Simulation summary

Crystal & Symmetry & System & measured & Method & Remark & Result \\
\hline
NiCo$_{2}$FeB$_{4}$ & Pm & under biaxial strain of +2% in the (010) plane & - & DFT (PBEsol) & - & density of states within about 0.2 eV of the Fermi level 0.340 states/eV per atom \\
Al$_{3}$GaO$_{6}$ & R3 & - & Al3GaO6 (alloy, R-3c): band gap 7.88 eV (film, XPS energy-loss onset) & DFT (PBEsol) & - & calculated smallest direct gap 4.543 eV \\
TiScLa$_{2}$O$_{6}$ & Pm & keeping the La$_{2}$LuScO$_{6}$ lattice & - & DFT (PBEsol) & - & calculated band gap 0.00 eV \\
SnGe$_{7}$SSe$_{7}$ & Pm & under uniaxial strain of -0.75% in the [001] direction & - & optB88-vdW & doubtful & electron effective mass 0.42 m_e \\
GaIn$_{2}$As$_{3}$ & I$\bar{4}$m2 & - & - & DFT (PBEsol) & - & shear modulus (Hill average) 30.25 GPa; Young's modulus (Hill average) 77.56 GPa; elastic constant C11 104.7 GPa; elastic constant C12 26.28 GPa; elastic constant C13 45.85 GPa; elastic constant C33 87.97 GPa \\
ZnHgSiSe$_{4}$ & I$\bar{4}$ & - & - & PET-OMAD-S (machine-learned potential) & without LO-TO splitting & highest zone-center phonon 416 cm-1 \\
PtCoGeSi & Pm & - & - & DFT (PBEsol) & - & density of states within about 0.2 eV of the Fermi level 0.256 states/eV per atom \\
Mo2SSe2Te & P3m1 & -1.5% biaxial strain in the (0001) plane & - & rSCAN & - & hole mass (harmonic mean over directions) 1.163 m_e \\
Ti2PtAg & P4/mmm & - & - & RPBE & - & volume 16.8 Å³/atom \\
Na2WTlF6 & Fm-3m & - & - & DFT (PBEsol) & - & volume 20.0 Å³/atom \\
WMo3SSe7 & - & sheet, -1% biaxial strain in its plane & - & WC & - & calculated smallest direct gap 1.537 eV \\
tellurium & Pm$\bar{3}$m & (001) in-plane biaxial strain of -3.6%, no out-of-plane cell relaxation & - & DFT (PBEsol) & - & mean Fermi velocity 16.50 10⁵ m/s; mean in-plane stress, positive in tension -6.297 GPa \\